DFT results

WC run on Mg6RhAg2 [P-3m1], (10-10) surface, 8.0 Å film finished: theoretical energy band gap = 0.0 eV
r2SCAN run on CoZnZr [P-62m, no. 189], (10-10) surface plane, 11.7 Å thin film finished: theoretical energy band gap = 0.0 eV
HSE06 run on BaBiLi [P4/nmm, no. 129], (1 0 0) surface plane, 7.5 Å thin film finished: theoretical energy band gap = 1.2 eV
SOGGA run on AuSrZn [Pnma, no. 62] finished: theoretical energy band gap = 0.0 eV
HSE06 run on InNi3 [I4/mmm, no. 139] finished: theoretical energy band gap = 0.0 eV; vs expt.: InNi3 (P63/mmc): band gap = 0 eV (a metal, no gap)
rVV10 run on NbS2 (niobium disulfide) [R-3m, no. 166] finished: theoretical energy band gap = 0.0 eV; vs expt.: NbS2 (P63/mmc): band gap = 0 eV (a metal, no gap)
HSE06 run on NbSiC2 [Pmn21], (100) surface, 7.9 Å film finished: theoretical energy band gap = 0.0 eV
HISS run on CdGaNO [Pca21], (110) surface, 8.9 Å film finished: theoretical energy band gap = 2.5 eV
HSE06 run on AgCuS [Pnma] (remark: doubtful) finished: theoretical energy band gap = 1.2 eV; vs expt.: AgCuS (room-temperature orthorhombic (beta), Cmc21): band gap = 0.9 eV (optical diffuse reflectance)
GFN1-xTB (tight binding) run on BP [Fmm2] finished: theoretical energy band gap = 0.4 eV; vs expt.: BP (F-43m): band gap = 2.0 eV (298 K)
PBEsol run on AgCl3Na2 [Fmmm, no. 69] finished: theoretical energy band gap = 1.8 eV
PBEsol run on In2O5Sr2 [C2/m, no. 12], (1 0 0) surface plane, 14.4 Å thin film finished: theoretical energy band gap = 1.4 eV
HSE06 run on Ge2Mn2Zr [I4/mmm, no. 139] finished: theoretical energy band gap = 0.0 eV
HISS run on TaNbInC [P-6m2], (11-20) surface, 6.3 Å film finished: theoretical energy band gap = 0.0 eV
LDA run on GaLa2Pd [P4/mmm, no. 123], (1 1 0) surface plane, 5.1 Å thin film finished: theoretical energy band gap = 0.0 eV
HISS run on HfNbTa [I4mm, no. 107] finished: theoretical energy band gap = 0.0 eV